According to r2SCAN+rVV10, wurtzite-derived BeSiN2 has a bulk modulus B0 of 238 GPa.
At the HSEsol level, B2 YMg (space group Pm-3m) shows a bulk modulus B0 of 46 GPa. When YMg (Pm-3m) is measured, the bulk modulus is 42 GPa (Voigt average from measured stiffnesses).
According to MS2, zinc-blende AlP (space group F-43m) has a bulk modulus B0 of 92 GPa. Measurements on it find a bulk modulus of 95 GPa.
At the rev-vdW-DF2 level, ZrSi2 (space group #63) shows a bulk modulus B0 of 128 GPa.
According to MS2, L12 ZrRh3 (space group Pm-3m) has a bulk modulus B0 of 238 GPa.
At the rVV10, Reuss's bound, as under hydrostatic pressure level, O'3-NiNaO2 shows a bulk modulus B0 of 112 GPa. Measurements on NiNaO2 (C2/m) find a bulk modulus of 119.6 GPa (monoclinic Jahn-Teller distorted layered, 290 K, high-pressure neutron powder diffraction).
According to HSEsol, hexagonal La2O3 (space group P-3m1) has a bulk modulus B0 of 130 GPa. Measurements on La2O3 (P-3m1) find a bulk modulus of 113 GPa (A-type hexagonal).
At the HSE06 level, NiO (space group Fm-3m) shows a bulk modulus B0 of 212 GPa. Experimentally, NiO (Fm-3m) has a bulk modulus of 196 GPa (NaCl type, mean cation polyhedral modulus, equals crystal's by symmetry).
According to PBEsol, Au (space group Fm-3m) has a bulk modulus B0 of 176 GPa. When it is measured, the bulk modulus is 173 GPa (fcc).
According to r2SCAN, wurtzite CdSe has a bulk modulus B0 of 51 GPa. Experiment gives it a bulk modulus of 53 GPa.
At the B3LYP level, rock-salt AgCl shows a bulk modulus B0 of 37 GPa. As measured, it has a bulk modulus of 44.1 GPa (298 K, adiabatic).
According to r2SCANh, blythite (Mn5Si3O12) has a bulk modulus B0 of 158 GPa. In the lab, Mn5Si3O12 (Ia-3d) shows a bulk modulus of 151.6 GPa (garnet (blythite), isothermal, high-pressure X-ray diffraction).
At the RPBE, under hydrostatic pressure level, wolframite-type WMnO4 shows a bulk modulus B0 of 89 GPa. Measurements on WMnO4 (P2/c) find a bulk modulus of 131 GPa (single crystal, high-pressure single-crystal diffraction of Macavei and Schulz).
At the r2SCAN+rVV10 level, orthorhombic PbCsBr3 shows a bulk modulus B0 of 19 GPa. When it is measured, the bulk modulus is 17.5 GPa (orthorhombic perovskite, 300 K, high-pressure synchrotron powder XRD).
At the AM05 level, cubic perovskite MnKF3 (space group #221) shows a bulk modulus B0 of 64 GPa. Experiment gives MnKF3 (Pm-3m) a bulk modulus of 64.9 GPa (adiabatic).
At the PET-OMAD, Reuss's bound at 300 K, on a structure that the potential relaxed and DFT didn't level, zinc-blende GaSb (space group F-43m) shows a bulk modulus B0 of 47 GPa. As measured, it has a bulk modulus of 57 GPa.